{"compound": "MnRh5Cu2", "space_group": "I4/mmm", "system": "+1.6% biaxial strain in the (100) plane", "method": "HSE06", "net magnetic moment [μB per atom]": 0.39}
{"compound": "GeH3Cl", "space_group": "Cmc21", "method": "r²SCAN+D3(BJ)", "volume [Å³ per atom]": 15.6}
{"compound": "Li2Y2SiS6", "space_group": "Cc", "method": "SOGGA", "mean electron effective mass [electron masses]": 1.18}
{"compound": "In2B3N5", "space_group": "I-4m2", "method": "PBEsol", "remark": "doubtful", "hole mass (harmonic mean over directions) [m_e]": 0.404}
{"compound": "AgAlSiTe4", "space_group": "I-4", "system": "uniaxially strained by +1.6% along [001]", "method": "LAK", "volume [Å³ per atom]": 33.2}
{"compound": "Ru7Ge3Si", "space_group": "P-6m2", "method": "MACE-MPA-0 (machine-learned potential)", "lowest optical phonon at the zone centre (negative if imaginary) [cm⁻¹]": 46.36}
{"compound": "MgCuP", "space_group": "P4/nmm", "method": "HSE12", "remark": "without LO-TO splitting", "highest zone-center phonon frequency [cm⁻¹]": 345}
{"compound": "TaMnIr2", "space_group": "Pmmm", "method": "MGGAC", "remark": "not the ground state", "density of states within about 0.4 eV of the Fermi level [states/eV per atom]": 0.644, "largest spin moment on one atom [μB]": 3.286}
{"compound": "PbTa5Ge6", "space_group": "Cmmm", "method": "PET-OMat-S (machine-learned potential)", "formation energy [eV per atom]": 0.11}
{"compound": "Ba2NiGe2O7", "space_group": "P-421m", "method": "PET-OMat-S (machine-learned potential)", "volume [Å³ per atom]": 16.9}
{"compound": "Ti3NbFe", "space_group": "C2/m", "system": "at 8 gigapascals", "method": "LDA", "density of states within about 0.2 eV of the Fermi level [states/eV per atom]": 0.991}
{"compound": "ordered GeTe0.5Se0.5", "space_group": "P4/mmm", "system": "uniaxially strained by -1% along [110]", "method": "rev-vdW-DF2", "volume [Å³ per atom]": 24.5}
{"compound": "Li2HgGeS3Se", "space_group": "Cc", "method": "r²SCAN-L", "remark": "doubtful: it includes the strain energy of another functional's geometry", "formation energy [eV per atom]": -0.78}
{"compound": "La2RhNiB2N2", "space_group": "P-4m2", "method": "HSE12", "density of states within about 0.2 eV of the Fermi level [states/eV per atom]": 0.190, "shear modulus (Hill average) [GPa]": 84.96, "Young's modulus (Hill average) [GPa]": 218.9, "elastic constant C11 [GPa]": 261.3, "elastic constant C12 [GPa]": 116.2, "elastic constant C13 [GPa]": 122.7}
{"compound": "C4O2Te4", "space_group": "P21/c", "method": "HSE06+D3", "density [g/cm³]": 4.069, "mean distance to the nearest neighbour [Å]": 1.586, "lattice constant a [Å]": 4.496, "lattice constant b [Å]": 13.03, "lattice constant c [Å]": 8.251, "β of the conventional cell [°]": 94.23}
{"compound": "Mg2GeO4", "space_group": "I-42d", "method": "PBEsol+U", "volume [Å³ per atom]": 12.1, "measured": "Mg2GeO4 (Fd-3m): volume 10.01 Å³/atom (diffraction)"}